Computed values

HSE06 gives La2MgO4 (Cmce) a calculated smallest direct band-gap energy E_g,dir of 4.85 eV, a calculated band gap with SOC of 4.82 eV, a calculated density of 6.34 g cm⁻³ and a decomposition energy (negative if stable) of 58 meV atom⁻¹. r²SCAN gives tetragonal ordered PtSe0.25S0.75 (I-42m, No. 121) (remark: without LO-TO splitting) a highest Γ-point phonon frequency of 442 1/cm. r²SCAN0 predicts that monoclinic MgAl6O10 (Cm, No. 8) has an atomic volume of 9.1 A^3/atom. r²SCAN+rVV10 gives orthorhombic ZnAlPSe (Pca2_1, No. 29) a magnetization M of 0.00 μ_B/atom. r²SCAN gives triclinic Tm5Y11O24 (P1, No. 1) an enthalpy of formation of -3.91 eV per atom. r²SCAN+rVV10 gives rhombohedral Sb4TeS2 (R-3m, No. 166) a magnetization M of 0.00 μ_B/atom. r²SCAN predicts that the (111) orthorhombic HoRu2B2 surface (Fddd, No. 70) has a γ_surf of 1.99 J m-2. DD-RSH-CAM with spin-orbit coupling gives tetragonal ZrOTe (P4/nmm, No. 129) a calculated DD-RSH-CAM E_g(min. direct) − E_g(fundamental) of 0.15 eV. HSE06 gives ringwoodite (Mg2SiO4) (temperature: 300) a HSE06 κ_ph(300 K) along the crystallographic c axis from the Peierls–Boltzmann equation of 30.49 W m⁻¹ K⁻¹. In experiments on Mg2SiO4 (forsterite, Pnma), the thermal conductivity is 3 W/(m K) (ceramic, approximate typical value). r²SCAN gives TlCdF3 fluoroperovskite (Pm-3m, No. 221) a bulk elastic modulus of 70 GPa. Experiment gives it a bulk modulus of 60.9 GPa (adiabatic). r²SCAN predicts that the (11-20) hexagonal Ba2Zn2Sb2O surface (P6_3/mmc, No. 194) has a γ_surf of 0.65 J m-2. r²SCAN gives orthorhombic Fe14CoGe (Cmmm, No. 65) a G-modulus of 75 GPa and a Young's modulus of 196 GPa. r²SCAN+rVV10, for the best-conducting or the mean polarisation predicts that cubic Ti8C3N4 (P4_332, No. 212) (remark: above a zero of ε1 at 0.42 eV that is too damped to count) has a first plasmon energy E_p (best-conducting or mean polarisation) of 12.49 eV. r²SCAN, from the optical spectrum gives monoclinic Y2Bi2O (C2/m, No. 12) a free-carrier plasma frequency ω_p of 2.45 eV. r²SCAN+U, at 300 K with vibrations gives orthorhombic Ni3(AsO4)2 a finite-temperature volume V at room temperature (r²SCAN+U, vibrations included) of 10.63 A^3/atom. In experiments on Ni3(AsO4)2 (Cmce), the volume is 10.51 Å³/atom (diffraction). r²SCAN with the coupling to phonons gives Sc2Zr3N4 (C2/m) (spin-orbit: if heavy) a r2SCAN electronic specific heat coefficient γ, including any spin-orbit correction of 9.42 mJ/(mol K²). HSE06 predicts that Mg2In2SeS4 (P-3m1) has a calculated smallest direct band-gap energy E_g,dir of 1.23 eV. HSE06 predicts that CuGa3P2Se2 (Cmm2) has an atomic volume of 21.2 A^3/atom. r²SCAN gives orthorhombic BiCu3S3 (P2_12_12_1, No. 19) a r2SCAN high-frequency relative permittivity of 11.12. r²SCAN predicts that Mn3Fe4 (I4/mmm) (remark: the magnetic order is undecided) has a maximum atomic magnetic moment μ_max of 3.50 Bohr magnetons, a net magnetization of 0.50 T, an unsigned degree of spin polarisation at E_F of 3 % and an energy of the lowest non-ferromagnetic order relative to the ferromagnetic state of -91 meV per magnetic atom. r²SCAN with the gap of HSE06, with independent particles gives SrLaFeRuO6 (Pc) an imaginary refractive index k of the film at 365 nm of 0.57 and a film refractive index at 365 nm of 2.27. Meep, on r²SCAN predicts that orthorhombic HoGa (Cmcm, No. 63) (gap: HSE06, wavelength: 300, period: 100, width: 30, height: 150) has a wire-grid polarization extinction ratio (PER) at 300 nm of 27.1 dB and a wire-grid pass-axis transmission (300 nm) of 56 %. r²SCAN+rVV10 predicts that monoclinic Cu2TiTe3 (C2/m, No. 12) (remark: only rough, in a semimetal) has a ratio of the two largest principal plasma energies (smaller/larger) of 0.40. HSE06 with independent particles, at long wavelengths predicts that monoclinic Ag2In2TeSe3 (C2, No. 5) has a HSE06 independent-particle birefringence in the long-wavelength limit of 0.022 and a HSE06 independent-particle refractive index in the long-wavelength limit of 2.66. r²SCAN gives tetragonal ErCu2Ga2 (P4/nmm, No. 129) a calculated density of 8.74 g cm⁻³, a decomposition energy (negative if stable) of 7 meV atom⁻¹ and a DOS at E_F of 0.44 per eV per atom. r²SCAN gives cubic CuCoMn4S8 (F-43m, No. 216) a calculated density of 4.10 g cm⁻³, a decomposition energy (negative if stable) of 5 meV atom⁻¹, a cohesive energy of 4.04 eV per atom and a DOS at E_F of 0.31 per eV per atom. r²SCAN gives the (001) monoclinic K2PaF7 surface (C2/c, No. 15) an ionization potential of 9.41 eV. r²SCAN+rVV10 gives the (010) surface of Sb(N3)Cl4 (P21/c) a γ_surf of 0.12 J m-2. r²SCAN gives K3V3O8 (P-3m1) a maximum atomic magnetic moment μ_max of 1.41 Bohr magnetons, a net magnetization of 0.00 T and an energy of the lowest non-ferromagnetic order relative to the ferromagnetic state of -10 meV per magnetic atom. r²SCAN gives monoclinic Ho2Mo2C3 (C2/m, No. 12) a calculated density of 9.07 g cm⁻³, a decomposition energy (negative if stable) of -58 meV atom⁻¹ and a DOS at E_F of 0.22 per eV per atom. r²SCAN+rVV10 gives hexagonal Hf5ZnSb3 (P6_3/mcm, No. 193) an atomic volume of 20.0 A^3/atom. r²SCAN gives cubic TaMn3 (Fm-3m, No. 225) a calculated density of 9.63 g cm⁻³, a decomposition energy (negative if stable) of 134 meV atom⁻¹, a cohesive energy of 4.34 eV per atom and a DOS at E_F of 0.79 per eV per atom.